Computed values

formula; symmetry; case; theory; remark; result; measured
ordered Sn0.5Si0.5O2; C222_1, No. 20; -; MACE-MPA-0 (machine-learned potential); -; B0 19 GPa; -
TiAgCu2; Fm-3m; -; EAM (force field); -; "GH 24.65 GPa; modulus of elasticity (Hill average) 68.74 GPa; c11 112.3 GPa; c12 106.7 GPa; c44 69.38 GPa; VRH Poisson's ratio 0.395"; -
ordered InSe0.5S0.5; P-6m2, No. 187; [11-20] axis strained by -1.5%, remaining dimensions unchanged; DFT-HSE06; -; calculated lowest direct bandgap 1.246 eV; -
GaAl6P7; Cm, No. 8; -3% isotropic strain within the (010) plane; DFT-r2SCAN; -; "largest Ga–ligand distance in the first coordination shell 2.356 Å; strain perpendicular to the (010) plane 2.017 %"; -
ordered Cd0.5Zn0.5Te; R3m, No. 160; -; PW91; -; ΔHf -0.38 eV per atom; -
LiHTa2O6; R3, No. 146; -; vdW-DF; doubtful: it includes the strain energy of another functional's geometry; ΔHf -2.42 eV per atom; -
Na3Ca2Cl7; I4/mmm, No. 139; -; DFT (LDA); -; direction-averaged hole mass mh (harmonic mean) 2.574 m_e; -
Pb2RuNbO6; P4/mbm, No. 127; -; DFT-r2SCAN; doubtful: it includes the strain energy of another functional's geometry; ΔHf -1.77 eV per atom; -
ScTaO4; Cmc21; -; DFT (LDA); doubtful: it includes the strain energy of another functional's geometry; ΔHf -3.44 eV per atom; -
ordered Si0.5Sn0.5; R3m, No. 160; -3% biaxial (0001) strain at constant perpendicular cell length; GFN1-xTB (tight binding); -; "total energy per atom referenced to zero strain 23.28 meV per atom; ⟨σ∥⟩ (tension positive) -4.860 GPa"; -
Li4TeSeO8; Amm2; -; DFT-PBEsol; doubtful; direction-averaged hole mass mh (harmonic mean) 2.451 m_e; -
alpha-FeSO4; Cmcm, No. 63; (001)-layered antiferromagnetic order; revPBE; -; net magnetization 0.00 μB per atom; -
chalcopyrite AgAlTe2; -; -; DFT (LDA); -; "lattice parameter along the a axis 6.206 Å; lattice parameter c 12.03 Å; density 5.591 g/cc; mean nearest-neighbour distance 2.636 Å; d_min(Ag–first shell) 2.711 Å; largest Ag–ligand distance in the first coordination shell 2.711 Å"; a = 6.309, c = 11.85 Å (chalcopyrite, 298 K)
ordered W0.5Mo0.5O2; Cm, No. 8; at 4 GPa; DFT (LDA); -; calculated band gap 0.77 eV; -
TaPd3; Pm-3m, No. 221; -; rev-vdW-DF2; -; B0 219 GPa; -
B2AlP2Sb; P3m1; -; MACE-MPA-0 (machine-learned potential); -; "GH 42.86 GPa; modulus of elasticity (Hill average) 111.8 GPa; c11 144.0 GPa; c12 64.84 GPa; c13 61.84 GPa; c33 202.0 GPa"; -
Ga2B3N4P; R3m, No. 160; -; r2SCAN+rVV10; -; density of states within about 0.2 eV of the Fermi energy 0.139 states/eV per atom; -
rutile WO2; -; -; revPBE; -; density of states within about 0.2 eV of the Fermi energy 0.308 states/eV per atom; -
hexagonal epsilon-NbN; -; -; DFT-PBE; -; density of states within about 0.2 eV of the Fermi energy 0.642 states/eV per atom; -
VNbS4; P-6m2; -2.4% biaxial strain in the (0001) plane; HSEsol; -; net magnetization 0.33 μB per atom; -
wurtzite BeS; P6_3mc, No. 186; -; DFT-PBEsol; without LO-TO splitting; highest optical phonon frequency at Γ 610 cm-1; -
ordered Si0.5Ge0.5; Pmm2, No. 25; -; DFT-PBE; -; largest Ge–ligand distance in the first coordination shell 2.478 Å; -
InGaN2; P3m1; -1% biaxial strain in the (0001) plane; GLLB-SC; -; calculated band gap 0.86 eV; In0.5Ga0.5N (alloy, wurtzite, P63mc): band gap = 1.75 eV (film, 295 K, optical absorption)
FeAlO3; R32, No. 155; -; PET-OMat-S (machine-learned potential); -; cell volume per atom 9.6 Å³ per atom; FeAlO3 (Pna21): volume = 9.82 Å³/atom (30 K, diffraction)